calcium lanthanum gallium sulfide CaLaGa3S7 [Cmm2] by HSE06 → computed band gap 3.38 eV
indium oxide InO [I4/mmm] by DD-r2SCANH with spin-orbit coupling → computed band gap 2.23 eV
silver zinc gallium selenide AgZnGaSe3 [C2221] by DD-r2SCANH with spin-orbit coupling → computed band gap 1.72 eV
LiGeSbSe3 [P1] by HSE06 → computed band gap 0.76 eV
scheelite-type LuVO4 [I41/a] by HSE06 → computed band gap 4.18 eV [experiment: LuVO4 (I41/amd): band gap 3.87 eV (luminescence excitation spectra)]
Zn2(BO3)(OH) [P21] by an optimally tuned hybrid with spin-orbit coupling → computed band gap 6.82 eV [experiment: band gap 5.33 eV (powder, 295 K, diffuse reflectance)]
Na5WO4N [Cmc21] by HSE06 → computed band gap 4.73 eV
silver titanium telluride Ag2TiTe3 [C2/m] by HSE06 → computed band gap 0.67 eV
lithium titanium fluoride Li2TiF6 [P42/mnm] by HSE06 → computed band gap 6.90 eV
LaZrPt intermetallic [P4/nmm] by r2SCAN+D4 → computed band gap 0.00 eV
scandium indium sulfide ScInS3 [I41/amd] by r2SCAN → computed band gap 1.84 eV
Co4MnS8 [C2/m] by HSE06 → computed band gap 0.00 eV
Sc2GeTe [P63/mmc], non-spin-polarized by r2SCAN+rVV10 → computed band gap 0.00 eV
hafnium aluminum silicide Hf2AlSi2 [Immm] by r2SCAN → computed band gap 0.00 eV
lanthanum copper selenide LaCu3Se3 [P-31m] by HSE06 → computed band gap 1.99 eV
Rb3Ta(O2)4 [I-42m] by DD-r2SCANH with spin-orbit coupling → computed band gap 7.91 eV
Na4WO5 [P-1] by HSE06 → computed band gap 5.06 eV
silver chromium fluoride AgCrF4 [P21/c] by HSE06 → computed band gap 4.02 eV
La2Ni2Au intermetallic [Cmmm] by r2SCAN → computed band gap 0.00 eV
CuFeCr4Se8 [F-43m] by HSE06 → computed band gap 0.59 eV
erbium gallium sulfide Er3GaS6 [Cmc21] by HSE06 (remark: 4f levels left out) → computed band gap 3.05 eV [experiment: band gap 3.08 eV (powder, optical absorption edge)]
lithium zirconium sulfide Li2ZrS3 [C2/m] by HSE06 → computed band gap 2.28 eV
cesium sodium vanadium oxide Cs2NaVO4 [P21/m] by HSE06 → computed band gap 5.59 eV
AgGa3As2Se2 [P-4m2] by G0W0 with spin-orbit coupling → computed band gap 0.90 eV